{"compound": "Mo", "space_group": "I4/mmm", "method": "LDA", "volume [A^3/atom]": 15.4, "observed": "Mo (Im-3m): volume = 15.58 Å³/atom (diffraction)"}